Calculated properties

At the DFT (LDA) level, HfSnO4 (P21/c) (remark: doubtful: it includes the strain energy of another functional's geometry) shows an energy relative to the R-3m phase of -80.08 meV per atom.
According to DFT-PBEsol, ordered AlSb0.25P0.75 (P-43m, #215) (-1% uniaxial strain parallel to [001]) has an average volume per atom of 22.4 Å³ per atom.
According to DFT-PBEsol, W2MoCrN4 (P-3m1, #164) (-1% uniaxial strain parallel to [0001]) (remark: doubtful) has an E_strained − E_unstrained of 2.070 meV per atom and a uniaxial stress (tension positive) of -7.091 GPa.
According to DFT-r2SCAN, ordered Sr0.25Ca0.75Si2 (C222, #21) (-1.2% uniaxial strain parallel to [010]) has a length of lattice vector a of 6.139 Å, a lattice constant b of 13.40 Å, a unit-cell parameter c of 6.149 Å, a crystallographic density D_x of 2.841 g/cc, a mean nearest-neighbour distance of 2.562 Å and a minimum first-shell distance around Sr of 3.133 Å.
At the PET-OMat-S (machine-learned potential) level, MnCoNi2 (Pmm2, #25) shows a min. optical phonon freq. at Γ (imag. as negative) of 113.1 cm⁻¹.
At the HSE06@PBE level, Pb2BiTaO6 (Amm2, #38) ((001) plane strained biaxially by -2.25%) shows a theoretical band gap E_g of 2.14 eV.
According to DFT-PBE, full-Heusler FeCo2In (at p = 6 GPa) has an average band velocity magnitude at E_F of 5.597 10⁵ m/s and a highest spin moment of any atom of 2.792 μ_B.
At the DFT-PBE level, ordered Cs0.75Rb0.25Cl (Cmmm, #65) shows a first-shell Rb bond distance (max.) of 3.546 Å.
According to DFT-PBE, Zr3Fe8Al (R3m, #160) has a length of lattice vector a of 4.906 Å and a unit-cell parameter c of 24.03 Å.
At the DFT-PBEsol level, MnFe2Ni9 (P4/mmm) (-1% biaxial strain in the (001) plane) shows a lattice strain perpendicular to the (001) planes of 1.141 %.
According to DFT-r2SCAN, TlGeI3 (R3m, #160) (+1.6% uniaxial strain parallel to [0001]) has a length of lattice vector a of 8.227 Å, a unit-cell parameter c of 11.31 Å, a crystallographic density D_x of 4.943 g/cc, a mean nearest-neighbour distance of 2.887 Å, a minimum first-shell distance around Ge of 2.746 Å and a first-shell Ge bond distance (max.) of 3.364 Å.
At the revPBE level, ZrSnO4 (P-4m2) shows a theoretical band gap E_g of 1.84 eV.
At the DFT (LDA) level, GaSc5N6 (P-3m1, #164) shows a crystallographic density D_x of 4.962 g/cc, a mean nearest-neighbour distance of 2.188 Å, a length of lattice vector a of 3.114 Å, a unit-cell parameter c of 15.09 Å and a ⟨d_NN⟩ (Ga site, 6-fold coordination) of 2.141 Å.
At the r²SCAN+rVV10 level, ordered Si1.5Ge0.5C (Imm2, #44) shows a density of states within about 0.2 eV of the Fermi energy of 0.124 states/eV per atom.
At the PBE+D3(BJ) level, TiCl4 (P2/c) (remark: without LO-TO splitting) shows a top zone-centre optical mode of 442 cm⁻¹.
At the PET-OMat-S (machine-learned potential) level, CeNi2B2C (I4/mmm) shows an average volume per atom of 11.2 Å³ per atom.
According to SCAN, ZrWC2 (Pmm2, #25) (-3% uniaxial strain parallel to [001]) has a density of states within about 0.2 eV of the Fermi energy of 0.660 states/eV per atom and an average band velocity magnitude at E_F of 3.192 10⁵ m/s.
At the DFT-r2SCAN level, Hf3NbO8 (I-42m, #121) (-1.5% uniaxial strain parallel to [001]) (remark: doubtful: the average over energy may be far from the value at the Fermi level itself, and can even change the other way) shows a density of states within about 0.4 eV of the Fermi energy of 0.333 states/eV per atom.
According to DFT-PBEsol, VMoN2 (P-3m1, #164) (remark: without LO-TO splitting) has a top zone-centre optical mode of 645 cm⁻¹.
According to DFT (LDA), FeAsS (P21/c) (-3% biaxial strain in the (100) plane) has an average volume per atom of 13.0 Å³ per atom. Experimentally, unstrained FeAsS (P21/c) has a volume of 14.62 Å³/atom (diffraction).
According to LAK, PbSrNb2O6 (P4/mmm) (remark: doubtful: it includes the strain energy of another functional's geometry) has a formation energy from the elements of -2.61 eV atom⁻¹.
At the PBE+D3 level, Se (P3121) shows an average volume per atom of 25.9 Å³ per atom. As measured, it has a volume of 27.26 Å³/atom (diffraction).
According to revPBE, ordered Ta0.5Nb0.5W (P2/m, #10) (-3% uniaxial strain parallel to [100]) has a density of states within about 0.2 eV of the Fermi energy of 0.657 states/eV per atom.
According to DFT-r2SCAN, Ni has a magnetization M of 0.72 μB/atom. As measured, it has a saturation moment per atom of 0.6 μB (bulk value).